HfSrO3 in Cmcm, orthorhombic, ε_biax = +2% in the (001) plane
functional: DFT-PBEsol
theoretical minimum direct energy gap: 3.977 eV
expt.: HfSrO3 (Pnma): band gap 6.1 eV (film, spectroscopic ellipsometry)

Li6S2Se in I4/mmm, tetragonal
functional: optB88-vdW
theoretical minimum direct energy gap: 3.510 eV

SnGe3Si6 in I-4m2, -3% uniaxial strain along [110]
functional: PBE0
theoretical minimum direct energy gap: 1.429 eV
E_strain: 7.046 meV per atom
uniaxial stress (tension positive): -3.319 GPa

stannite ZnCu2GeTe4
functional: DFT-HSE06
theoretical minimum direct energy gap: 0.578 eV

Cd2K2OSe2 in C2/m, monoclinic
functional: evGW@r²SCAN
theoretical minimum direct energy gap: 2.933 eV

ScSbO4 in P21/c, monoclinic
functional: B1WC
theoretical minimum direct energy gap: 3.801 eV

Zn6S5Te in Cm, monoclinic, +1% axial strain in the [010] direction
functional: DFT-HSE06
theoretical minimum direct energy gap: 1.878 eV
E_strain: 0.582 meV per atom
uniaxial stress (tension positive): 0.869 GPa

antifluorite SnCa2, -2% axial strain in the [001] direction
functional: DFT-HSE06
theoretical minimum direct energy gap: 1.147 eV
expt.: unstrained SnCa2 (Pnma): band gap 0.9 eV (298 K, from conductivity slope or optical absorption edge, not stated which)

ordered In0.5Ga0.5P in P3m1, trigonal, at a pressure of 1.5 GPa
functional: DFT-HSE06
theoretical minimum direct energy gap: 1.552 eV
expt.: In0.5Ga0.5P (alloy, F-43m) at ambient pressure: band gap 1.9 eV (295 K)

ordered Mg0.75Zn0.25O in C2/m, monoclinic, ε_biax = +1.5% in the (100) plane
functional: DFT-PBEsol
theoretical minimum direct energy gap: 3.455 eV

ZnLiKO2 in P3m1, trigonal
functional: DFT-HSE06
theoretical minimum direct energy gap: 3.483 eV

stannite SnCdAg2S4
functional: MN15-L
theoretical minimum direct energy gap: 0.903 eV

MgHg2Zn2Te5 in I-4m2
functional: DFT-r2SCAN
theoretical minimum direct energy gap: 0.733 eV

ordered Ca2NBr0.5I0.5 in R-3m, rhombohedral
functional: B3LYP+SOC
theoretical minimum direct energy gap: 3.659 eV

CdTiSeO6 in P312, on the lattice of CdTiTeO6
functional: B3LYP
theoretical minimum direct energy gap: 3.301 eV

ZnMg5O6 in R32, rhombohedral, ε_biax = -0.5% in the (0001) plane
functional: M06-SX
theoretical minimum direct energy gap: 4.901 eV

GaBr2I in P63/mmc, hexagonal, ε_biax = -0.5% in the (11-20) plane
functional: DFT-PBEsol
theoretical minimum direct energy gap: 1.073 eV

NiSrSeO6 in P312, trigonal, at a pressure of 6 GPa
functional: B3PW91
theoretical minimum direct energy gap: 3.420 eV

WN2 in Fd-3m, cubic, ε_biax = +2.4% in the (001) plane
functional: DFT-HSE06
theoretical minimum direct energy gap: 1.211 eV

Al4CO4 in Cmc21, orthorhombic, +1.5% axial strain in the [001] direction
functional: TPSS
theoretical minimum direct energy gap: 4.130 eV

AlLiCs2Cl6 in Fm-3m, cubic, at a pressure of 0.5 GPa
functional: PBE0-1/3
theoretical minimum direct energy gap: 6.843 eV

ordered Ge0.4Si0.6 in R3m, rhombohedral
functional: DFT-PBEsol
theoretical minimum direct energy gap: 0.978 eV

beta-MoSi2
functional: mBJ
remark: doubtful: the gap is so narrow that the bands may be crossed or inverted
theoretical minimum direct energy gap: 0.570 eV

MoV2O8 in Cmm2, orthorhombic, uniaxial ε_[100] = +2%, ε⊥ = 0
functional: DD-r²SCANH
theoretical minimum direct energy gap: 3.033 eV

scheelite VScO4, ε_biax = -0.75% in the (001) plane
functional: vdW-DF2
theoretical minimum direct energy gap: 2.199 eV
expt.: unstrained VScO4 (I41/amd): optical gap 3.49 eV (77 K, lowest band of the luminescence excitation spectrum)

CsBrF2 in R-3m, rhombohedral, ε_biax = +1.5% in the (0001) plane
functional: MS0
theoretical minimum direct energy gap: 3.948 eV

PtHf3Se8 in P-3m1, trigonal, ε_biax = +0.8% in the (0001) plane
functional: r²SCAN+D3(BJ)
theoretical minimum direct energy gap: 1.244 eV

Au2GeSSe2 in Cmc21, orthorhombic
functional: HISS
theoretical minimum direct energy gap: 2.434 eV
hole effective mass mh* harmonically averaged over directions: 0.750 m_e

NiK4Sb2S8 in P-1, triclinic
functional: DFT-HSE06
theoretical minimum direct energy gap: 2.817 eV

In2MgGeN4 in I-42m, tetragonal, ε_biax = -0.5% in the (100) plane
functional: DFT-HSE06
theoretical minimum direct energy gap: 1.994 eV
E_strain: 0.422 meV per atom
half-trace of the in-plane stress tensor (compression negative): -1.007 GPa

ordered Mg0.5Zn0.5KF3 in Fm-3m, cubic, keeping the MgZnTl2F6 lattice
functional: DFT-HSE06
theoretical minimum direct energy gap: 7.744 eV

bismuthinite (Bi2S3) in Pnma
functional: sX-LDA
theoretical minimum direct energy gap: 1.700 eV
expt.: Bi2S3 (Pnma): smallest direct gap 1.7 eV (electrodeposited film)